{"compound": "NiCr₃", "space_group": "Pm-3n", "method": "DFT (r2SCAN)", "volume [Å³/atom]": 11.0}
{"compound": "C₇H₃IN₄", "space_group": "P2₁", "system": "1.5 GPa", "method": "rVV10", "electron effective mass [m_e]": 4.01}
{"compound": "MnFe₂", "space_group": "P-3m1", "method": "MACE-MPA-0 (machine-learned potential)", "lowest optical phonon at the zone centre (negative if imaginary) [cm⁻¹]": 124.0}
{"compound": "LiO2Br", "space_group": "P42/ncm", "system": "+1.2% biaxial strain in the (001) plane", "method": "r2SCAN+D3(BJ)", "energy relative to the unstrained cell [meV/atom]": 0.537, "mean in-plane stress, positive in tension [GPa]": 0.599}
{"compound": "Sn₃AgAu₄Ca₂", "space_group": "P-4m2", "method": "DFT (PBEsol)", "formation energy [eV/atom]": -0.47}
{"compound": "AuLaS₂", "space_group": "Pc", "method": "DFT (PBEsol)", "electron effective mass [m_e]": 0.51}
{"compound": "BiBaSbO₆", "space_group": "P312", "method": "DFT (r2SCAN)", "electron effective mass [m_e]": 0.51}
{"compound": "Zn₂Pd₅Cd", "space_group": "I4/mmm", "method": "DFT (PBEsol)", "density of states within about 0.4 eV of the Fermi level [states/eV per atom]": 0.360}
{"compound": "NiHf₃", "space_group": "Cmcm", "method": "BLYP", "density of states within about 0.2 eV of the Fermi level [states/eV per atom]": 1.161}
{"compound": "W", "space_group": "Im-3m", "observed": "volume 15.85 Å³/atom (diffraction)", "method": "r2SCAN+SOC", "volume [Å³/atom]": 15.9}
{"compound": "MnTe₅F", "space_group": "P-1", "method": "rev-vdW-DF2", "formation energy [eV/atom]": -0.40}
{"compound": "Zn₂CoMn", "space_group": "I4/mmm", "system": "3 GPa", "method": "SevenNet-l3i5 (machine-learned potential)", "remark": "doubtful: it relaxed to a cell whose proportions differ from the given one's by over 8%", "shear modulus (Hill average) [GPa]": 50.48, "Young's modulus (Hill average) [GPa]": 137.1, "elastic constant C11 [GPa]": 210.5, "elastic constant C12 [GPa]": 134.5, "elastic constant C13 [GPa]": 145.6, "elastic constant C33 [GPa]": 176.9}
{"compound": "LaCmBr₃Cl₃", "space_group": "P-6", "method": "DFT (PBEsol)", "calculated band gap [eV]": 2.54}
{"compound": "Pt₅Cr", "space_group": "P4/mmm", "system": "+0.5% (001) biaxial strain", "method": "PET-OMat-S (machine-learned potential)", "energy relative to the unstrained cell [meV/atom]": 0.572, "mean in-plane stress, positive in tension [GPa]": 1.217}
{"compound": "BiTe", "space_group": "Fm-3m", "method": "DFT (LDA)", "mean Fermi velocity [10⁵ m/s]": 12.34}
{"compound": "BeCdPb₂Se₄", "space_group": "P3m1", "method": "WC", "calculated smallest direct gap [eV]": 1.053}